Calculated properties

Formula	Space group	System	expt.	Method	Remark	Result
W3Mn	Cmmm	-	-	DFT (r2SCAN)	-	lattice constant a 3.167 Å; lattice constant b 4.404 Å; lattice constant c 8.690 Å; density 16.62 g/cm³; mean distance to the nearest neighbour 2.649 Å
Ag₂Zn₂In₂Te₃Se₃	P1, No. 1	-	-	PET-OMAD-S (machine-learned potential)	-	energy of formation -0.35 eV per atom
wolframite-type magnesium molybdate	-	-1.2% biaxial strain in the (001) plane	unstrained MgMoO4 (C2/m): volume 13.23 Å³/atom (293 K, diffraction)	DFT (r2SCAN)	-	volume 10.7 Å³ per atom
MgZrCuAg	F4̄3m, No. 216	-	-	HISS+SOC	-	volume 17.7 Å³ per atom
SrRhSn	P4/nmm, No. 129	-	-	hybrid DFT (HSE06)	-	volume 25.8 Å³ per atom
Zr₃PtAl₃Si₂	P6̄2m, No. 189	-	-	PET-OMat-S (machine-learned potential)	-	shear modulus (Hill average) 51.05 GPa; Young's modulus (Hill average) 136.1 GPa; elastic constant C11 184.6 GPa; elastic constant C12 123.4 GPa; elastic constant C13 99.84 GPa; elastic constant C33 207.8 GPa
Mg2Ni3PdAl2	I4mm	-	-	DFT (r2SCAN)	-	density of states within about 0.4 eV of the Fermi level 0.450 states/eV per atom; highest zone-centre vibration of the computed cell 354.1 cm⁻¹; energy of mixing from MgNi2Al and MgPd2Al in the P4/mmm structure 13.04 meV/atom
YTa₂Si₂C	P4/mmm, No. 123	on the lattice of YMo2Si2C	-	hybrid DFT (HSE06)	-	density of states within about 0.2 eV of the Fermi level 0.329 states/eV per atom
TiSnO₄	I4̄m2, No. 119	-	-	MACE-MPA-0 (machine-learned potential)	-	volume 13.0 Å³ per atom
Li₉NSe₃	Pm3̄m, No. 221	-	-	DFT (PBEsol)	-	density 2.867 g/cm³; mean distance to the nearest neighbour 2.257 Å; lattice constant a 5.662 Å; mean distance from the Se site to its 10 nearest neighbours 2.645 Å
TaRuC	P-62m	-	-	DFT (PBEsol)	-	density of states within about 0.2 eV of the Fermi level 0.512 states/eV per atom; shear modulus (Hill average) 123.2 GPa; Young's modulus (Hill average) 329.5 GPa; elastic constant C11 488.4 GPa; elastic constant C12 229.6 GPa; elastic constant C13 287.9 GPa
KTlTeSe₄	Cm, No. 8	-	-	optB88-vdW	-	calculated smallest direct gap 0.885 eV
CdMnSn	P4/nmm	-	-	r²SCAN+rVV10	not the ground state	volume 21.2 Å³ per atom
Ir2CuZn	P4mm	+0.75% uniaxial strain along [100]	-	DFT (PBEsol)	without LO-TO splitting	top optical phonon 229 cm⁻¹
Ag3AlGa2O6	C2/m	+2% uniaxial strain along [001], other dimensions held	-	MS1	-	calculated smallest direct gap 1.075 eV
MgSnP₂	I4̄2d, No. 122	-	-	PET-OMAD-S (machine-learned potential)	-	shear modulus (Hill average) 25.72 GPa; Young's modulus (Hill average) 67.24 GPa; elastic constant C11 79.82 GPa; elastic constant C12 45.90 GPa; elastic constant C13 48.21 GPa; elastic constant C33 79.01 GPa
AgCd2InS4	I-42m	-	-	PBE0	-	calculated band gap 2.43 eV
TaV₂Ru₃Co₃Pt₃	P1̄, No. 2	-	-	PET-OMat-S (machine-learned potential)	-	transverse speed of sound in a polycrystal 3.276 km/s; elastic Debye temperature 453.8 K
BaMoBiO₆	P312, No. 149	on the lattice of BaMoSbO6	-	SevenNet-l3i5 (machine-learned potential)	-	lowest optical phonon at the zone centre (negative if imaginary) -41.64 cm⁻¹
magnesite (magnesium carbonate)	R3̄c, No. 167	at 10 GPa	MgCO3 (R-3c) at ambient pressure: highest zone-centre phonon 1446 cm⁻¹ (single crystal, Raman)	DFT (PBEsol)	without LO-TO splitting	top optical phonon 1493 cm⁻¹
Pb3SnS4	C2/m	+1.5% biaxial strain in the (001) plane	-	optPBE-vdW	-	energy relative to the unstrained cell 3.621 meV/atom; mean in-plane stress, positive in tension 1.467 GPa
GdLaN₂	R3̄m, No. 166	-	-	DFT (PBEsol)	-	calculated band gap 0.00 eV
BaS₂O₆	R3, No. 146	-	-	r²SCAN+D3(BJ)	-	volume 18.9 Å³ per atom
cubic potassium tantalate	-	-	smallest direct gap 4.15 eV (295 K, spectroscopic ellipsometry)	hybrid DFT (HSE06)	-	calculated smallest direct gap 4.227 eV
gold(III) phosphate	C2/c, No. 15	-	-	PET-OMAD-S (machine-learned potential)	doubtful: it relaxed to a cell whose proportions differ from the given one's by over 8%	mean lattice thermal conductivity at 300 K 10.43 W/(m K); mean lattice thermal conductivity at 300 K with a single isotope of each element 10.44 W/(m K)
CsRbLi₂ZrSe₄	P2, No. 3	-	-	DFT (PBEsol)	-	volume 30.0 Å³ per atom
layered perovskite Rb₂MgF₄	-	+3% uniaxial strain along [100], other dimensions held	-	DFT (PBEsol)	-	energy relative to the unstrained cell 3.513 meV/atom; uniaxial stress, positive in tension 2.215 GPa
Zr₂GeC	R3̄m, No. 166	-	-	LAK	-	calculated band gap 0.00 eV
rhombohedral barium titanate	-	at 15 GPa	BaTiO3 (P4mm) at ambient pressure: linear thermal expansion coefficient 6 10⁻⁶/K (273 to 323 K); BaTiO3 (tetragonal perovskite, P4mm) at ambient pressure: Grüneisen parameter 1 (293 K)	DFT (r2SCAN)	doubtful: two programs disagree under PBEsol	lowest optical phonon at the zone centre (negative if imaginary) 132.4 cm⁻¹; mean linear thermal expansion coefficient at 300 K 7.877 10⁻⁶/K; mean Grüneisen parameter at 300 K 2.120
MgThI₂Br₄	C2/m, No. 12	-	-	r²SCAN+D3(BJ)	-	volume 37.8 Å³ per atom
NbFeAs	F4̄3m, No. 216	-	-	RPA@r²SCAN	-	energy of formation -0.52 eV per atom
Ga2AlInP4	Cm	-	-	DFT-LDA	-	energy of mixing from GaAlP2 and GaInP2 in the C2/m structure 10.71 meV/atom